Mg2Bi2O7 (C2/m) / WC (remark: doubtful: it includes the strain energy of another functional's geometry) / ΔEf -1.41 eV/atom
CoNiF4 (Cmmm) / GGA-PBE (remark: doubtful: the run may have ended in a false, metastable or unconverged electronic or spin state) / ΔEf -1.70 eV/atom
HfWV2S8 (P2/m) / revPBE (remark: doubtful: it includes the strain energy of another functional's geometry) / ΔEf -0.65 eV/atom
IrNiSi2 (Pmn21) / r2SCAN+rVV10 / ΔEf -0.64 eV/atom
InAl4Sb5 (Cm) / MS2 (remark: doubtful: it includes the strain energy of another functional's geometry) / ΔEf -0.19 eV/atom
SnCd2Se2Te (P-3m1) / RPBE (remark: doubtful: it includes the strain energy of another functional's geometry) / ΔEf -0.33 eV/atom
HfTaN2 (P-6m2) / GGA-PBE / ΔEf -1.25 eV/atom
Ta3C2 (P63/mmc) / GGA-PBEsol (remark: doubtful: it includes the strain energy of another functional's geometry) / ΔEf -0.38 eV/atom
WMo2VSe8 (Pm) / r2SCAN+D3(BJ) / ΔEf -0.62 eV/atom
PbSnHgS3 (I4mm) / GGA-PBE (remark: doubtful: it includes the strain energy of another functional's geometry) / ΔEf -0.30 eV/atom
Y6ScGaN8 (C2/m) / LDA (remark: doubtful: it includes the strain energy of another functional's geometry) / ΔEf -1.82 eV/atom
MgZn4S3Se2 (R3m) / GGA-PBEsol / ΔEf -0.86 eV/atom
Ta3SbO10 (Amm2) / LDA (remark: doubtful: it includes the strain energy of another functional's geometry) / ΔEf -2.60 eV/atom
B11 TiAg (P4/nmm) / r²SCAN (remark: doubtful: it includes the strain energy of another functional's geometry) / ΔEf -0.04 eV/atom [experimental value: formation enthalpy = -3.199 kJ/mol (powder, direct synthesis calorimetry)]
Pd2AuAgZn2 (P-6m2) / GGA-PBEsol (remark: doubtful: it includes the strain energy of another functional's geometry) / ΔEf -0.25 eV/atom
Sc2Ni2N3Br3 (P-6m2) / PET-OMat-S (machine-learned potential) / ΔEf -0.38 eV/atom
calcium lanthanum sulfide (I-42d) / r²SCAN / ΔEf -2.51 eV/atom
Zr2SiGeTe8 (Pmmm) / GGA-PBEsol / ΔEf -0.24 eV/atom
MnAu2 (I4/mmm) / revPBE / ΔEf -0.19 eV/atom
anatase hafnium oxide (I41/amd) / GGA-PBE (remark: doubtful: it includes the strain energy of another functional's geometry) / ΔEf -3.64 eV/atom [experimental value: HfO2 (monoclinic, P21/c): formation enthalpy = -1144.7 kJ/mol (298 K)]
vanadium dioxide (I41/amd) / GGA-PBE / ΔEf -2.34 eV/atom [experimental value: VO2 (P21/c): formation enthalpy = -714.1 kJ/mol (298 K)]
Sc2O2Te (I4/mmm) / GGA-PBE / ΔEf -2.75 eV/atom
1T-Sc2CCl2 / rVV10 / ΔEf -1.73 eV/atom
NaLiNb2O6 (R3) / GGA-PBEsol / ΔEf -2.59 eV/atom